compound; space group; system; theory; remark; result; expt.
CdCsN3O6; R3; -; HSE06 hybrid DFT; -; "computed least direct gap 4.23 eV; computed band gap with spin-orbit coupling 4.20 eV"; -
Bi4S9Sb2; C2/c; bromine dopant on a sulfur site; the study of a defect in HSE06 (with r2SCAN+rVV10's lattice and size correction); -; "defect's donor level by HSE06, below the conduction-band bottom 0.38 eV; defect's acceptor level by HSE06, above the valence-band top 1.62 eV; defect's deepest level by HSE06, from the nearer band edge 0.38 eV"; -
Ba2MnGe2O7; P-421m; (001) surface; r2SCAN+U; -; surface energy 0.88 J/m²; -
F2O2W; Pmc2_1; -; HSE06 hybrid DFT; -; computed least direct gap 4.80 eV; -
GeZr; Fm-3m; -; a learned potential, on a structure that the potential relaxed and DFT didn't; -; "volume by a learned potential, on a structure that it relaxed and DFT didn't 20.05 Å³ per atom; formation energy by a learned potential, on a structure that it relaxed and DFT didn't -0.786 eV per atom; energy above rivals by a learned potential, on a structure that it relaxed and DFT didn't 82 meV per atom"; -
ordered Cd0.75Zn0.25S; P-43m; -; r2SCAN+rVV10, without spin-orbit coupling, at 300 K; -; "density-of-states mass of the electrons 0.17 mₑ; density-of-states mass of the holes 2.60 mₑ"; -
Ti8W2Ir; C2/m; -; r2SCAN meta-GGA; the magnetic order is undecided; "largest atomic moment 0.22 μB; magnetisation 0.00 T; size of the spin polarisation at Fermi level 0.00 %; lead of parallel spins over the best other order -2 meV per magnetic atom"; -
GaHf3N2 (10-10); P6_3/mmc; -; RPBE; on (10−10), next to Ga and Hf, at a higher saddle than the lowest, with the bond at 1.95 Å; transition-state energy for splitting N2 in RPBE 1.14 eV; -
N3ScY2 (10-12); P-3m1; -; G₀W₀@r2SCAN, with the vacuum from r2SCAN; -; "ionisation energy by G0W0 4.05 eV; electron affinity by G0W0 2.97 eV"; -
LiCuAl2Te4; I-4; -; r2SCAN meta-GGA; -; volume 28.5 Å³ per atom; -
CdClHgP; Pmma; -; HSE06 hybrid DFT; -; computed band gap 2.60 eV; -
CoFe3; P4/mmm; -; r2SCAN+rVV10; -; volume 11.3 Å³ per atom; -
GeHfSe3; Pnma; -; r2SCAN+rVV10; -; "density 6.24 g/cm³; energy above competing phases 14 meV/atom; cohesive energy 4.78 eV/atom"; -
InKSe2 (110); I-42d; -; r2SCAN meta-GGA; -; surface energy 0.35 J/m²; -
HfNbO4; I4_1md; -; r2SCAN+rVV10; -; "largest atomic moment 0.45 μB; magnetisation 0.00 T; lead of parallel spins over the best other order -11 meV per magnetic atom"; -
K2Se2O7; C2/c; -; derived from HSE06, and from the study of self-trapping (r2SCAN+rVV10, with the carrier's self-interaction removed), with any spin-orbit correction; -; computed band gap, with any spin-orbit shift, less the depth of the self-trapped hole's level 2.88 eV; -
Be2N2Sr (001); I4/mcm; -; r2SCAN meta-GGA; -; surface energy 1.12 J/m²; -
Cs2I6O18Pd; R-3; -; HSE06 hybrid DFT; -; computed least direct gap 3.25 eV; -
BaCuLaSe3; Pnma; -; the study of doping limits (r2SCAN, against HSE06's band edges); -; "n-type doping limit below the conduction-band bottom 0.38 eV; p-type doping limit above the valence-band top 0.00 eV"; -
CdCu2O4Si; I-4; -; HSE06 hybrid DFT; -; net moment 0.00 μB per atom; -
CaO4Sb2; C2/m; -; DD-r2SCANH with spin-orbit coupling; -; computed band gap 4.46 eV; -
Cu2TaPdTe4; P-42m; -; r2SCAN+rVV10; -; computed band gap 0.00 eV; -
N2SiTi4 (10-12); P6_3/mmc; -; r2SCAN meta-GGA; -; surface energy 1.99 J/m²; -
DyAl2; Fd-3m; -; r2SCAN meta-GGA; 4f moments left out; net moment 0.00 μB per atom; net moment = 3.32 μB/atom (give or take 0.1, extrapolated to infinite field, at 2 K, by magnetometry, on a polycrystal)